Computed values

r²SCAN+rVV10 run on AlBrS [Pca21, No. 29] finished: calculated band gap = 4.3 eV
hybrid DFT (HSE06) run on Ca3H4O5 [R-3m, No. 166] finished: calculated band gap = 5.7 eV
DFT (r2SCAN) run on BBe5 [P63/mmc, No. 194] finished: mean atomic volume = 8 Å3/atom
DFT (PBEsol) run on In2PdTe3 [P-3m1, No. 164] finished: calculated band gap = 0.0 eV
DFT-LDA run on Cl6INa [R-3, No. 148] finished: TDDFT absorption depth at 30.4 nm = 161.4 nm, TDDFT absorption depth at 58.4 nm = 12.6 nm, reflectivity at 30.4 nm (TDDFT) = 0.23 %, reflectivity at 58.4 nm (TDDFT) = 7.2 %, absorption length ratio L_abs(30.4 nm)/L_abs(58.4 nm) = 12.9
DFT (PBEsol) run on LiCuAl [P-62m] finished: PBEsol (∂P/∂T)_V at 300 K = 4.01 MPa/K
hybrid DFT (HSE06) run on gamma′-GaSe [R-3m, No. 166] finished: ΔHf = -0.7 eV per atom [experiment: GaSe (P-6m2): formation enthalpy -159 kJ/mol, or -0.824 eV/atom (298 K)]
r²SCAN+rVV10 run on In3SbSe2 [P3m1, No. 156] finished: total magnetic moment per atom = 0.0 Bohr magnetons per atom